Computed values

When a Sn_Bi center (site 1 of 4) in Bi8Te3 [R-3m] (dopant: Sn, 12.5%) is calculated with rVV10, the lattice parameter along the a axis is 4.538 Å, the cell length c is 67.04 Å, the average distance from the dopant site to its 6 nearest neighbors is 3.297 Å and the relative change in mean atomic volume is -1.385 %.
We ran PBEsol on InGa2Sn [P4/nmm] and found that its lattice parameter along the a axis is 4.914 Å and its cell length c is 7.394 Å.
When Pd2Ge [P31m] is calculated with r2SCAN, the lattice parameter along the a axis is 6.697 Å and the cell length c is 3.483 Å.
We ran r2SCAN on a Cu_Pt center (site 2 of 4) in Zr2Pt9Sn [P4/mmm] (1 in every 18 substituted) and found that its lattice parameter along the a axis is 4.007 Å, its cell length c is 12.11 Å, its average distance from the dopant site to its 12 nearest neighbors is 2.828 Å and its relative change in mean atomic volume is -0.525 %.
We ran r2SCAN on a Ga_Be center in Be2Hf [P6/mmm] (1 in every 24 substituted) and found that its lattice parameter along the a axis is 3.798 Å, its cell length c is 3.167 Å, its average distance from the dopant site to its 3 nearest neighbors is 2.250 Å and its relative change in mean atomic volume is 1.143 %.
We ran r2SCAN on WMo5Al2 [P-4m2] and found that its lattice parameter along the a axis is 4.940 Å and its cell length c is 4.972 Å.
We ran r2SCAN on Ti2ZrMoC4 [R3m] and found that its lattice parameter along the a axis is 3.131 Å and its cell length c is 30.70 Å.
When A15 Cr3Ru is calculated with r2SCAN, the lattice parameter along the a axis is 4.585 Å, the density is 8.856 g/cm3, the avg. NN distance r_NN is 2.360 Å and the average nearest-neighbor distance around Ru (CN = 12) is 2.563 Å. In the lab, it shows a = 4.683 Å (A15, annealed).
When a F_O center in Rb2PdO2 [Immm] (1 in every 14 substituted) is calculated with HSE06, the lattice parameter along the a axis is 3.224 Å, the lattice parameter b is 6.252 Å, the cell length c is 9.071 Å, the average distance from the dopant site to its 2 nearest neighbors is 2.355 Å and the relative change in mean atomic volume is 1.595 %.
When Au substituting for Pt (next to 3 Ca, 4 Pt, 3 Sn and 1 Y) in CaYPt4Sn2 [P-6m2] (1 in 16) is calculated with r2SCAN, the lattice parameter along the a axis is 4.538 Å, the cell length c is 9.155 Å, the average distance from the dopant site to its 11 nearest neighbors is 3.006 Å and the relative change in mean atomic volume is 0.582 %.
When SrIn6Ga2 [P4/mmm] is calculated with r2SCAN, the lattice parameter along the a axis is 4.555 Å and the cell length c is 11.09 Å.
When LaIrNi2 [R3m] is calculated with r2SCAN, the lattice parameter along the a axis is 4.232 Å and the cell length c is 14.58 Å.
We ran HSE06 on Co substituting for Fe in Ca2FeSbO6 [P21/c] (1 in 4) (remark: not the ground state) and found that its lattice parameter along the a axis is 5.410 Å, its lattice parameter b is 5.542 Å, its cell length c is 9.422 Å, its average distance from the dopant site to its 6 nearest neighbors is 2.014 Å and its relative change in mean atomic volume is -0.231 %.
When theta-aluminum(III) oxide is calculated with r2SCAN, the lattice parameter along the a axis is 11.80 Å, the lattice parameter b is 2.909 Å and the cell length c is 5.619 Å. Experimentally, it has a = 11.854, b = 2.904, c = 5.622 Å (neutron powder diffraction, on the paper's own axes).
When Ni9InSb2 [P4/mmm] is calculated with r2SCAN, the lattice parameter along the a axis is 3.691 Å and the cell length c is 11.06 Å.
We ran r2SCAN on Ba3MnSb2O9 [P-3m1] and found that its lattice parameter along the a axis is 5.811 Å and its cell length c is 7.145 Å.
We ran r2SCAN on SrCaGe [P4/nmm] and found that its lattice parameter along the a axis is 4.955 Å, its cell length c is 7.720 Å, its density is 3.509 g/cm3, its avg. NN distance r_NN is 3.069 Å and its minimum interatomic distance is 3.036 Å.
We ran r2SCAN on Ca3YPt4 [I4/mmm] and found that its lattice parameter along the a axis is 4.900 Å and its cell length c is 13.92 Å.
We ran r2SCAN on a Br_Te center (4-fold site) in Sc3Te4 [Pbam] (1 in every 16 substituted) and found that its lattice parameter along the a axis is 6.786 Å, its lattice parameter b is 14.32 Å, its cell length c is 4.146 Å, its average distance from the dopant site to its 4 nearest neighbors is 2.910 Å and its relative change in mean atomic volume is -0.894 %.
We ran r2SCAN on a Re_Si center (site 2 of 3) in open-framework elemental silicon (Si24) [Cmcm] (1 in every 36 substituted) and found that its lattice parameter along the a axis is 3.824 Å, its lattice parameter b is 10.71 Å, its cell length c is 12.76 Å, its average distance from the dopant site to its 4 nearest neighbors is 2.385 Å and its relative change in mean atomic volume is 0.328 %.
When Rh4CoAl5 [P4/mmm] is calculated with PBEsol, the lattice parameter along the a axis is 2.950 Å and the cell length c is 14.68 Å.
We ran PBEsol on an As_P center (6-fold site) in TiCr6P4 [P-6m2] (dopant: As, 12.5%) and found that its lattice parameter along the a axis is 7.035 Å, its cell length c is 3.106 Å, its average distance from the dopant site to its 6 nearest neighbors is 2.416 Å and its relative change in mean atomic volume is 1.877 %.
When NbCoSi [P4/nmm] is calculated with r2SCAN, the lattice parameter along the a axis is 3.595 Å and the cell length c is 6.199 Å.
We ran PBEsol on Co substituting for Fe (next to 8 Fe and 4 Ni) in MnFe6Pt2Ni [P4mm] (3.33% Co) (remark: doubtful) and found that its lattice parameter along the a axis is 2.667 Å, its cell length c is 16.70 Å, its average distance from the dopant site to its 12 nearest neighbors is 2.503 Å and its relative change in mean atomic volume is -0.096 %.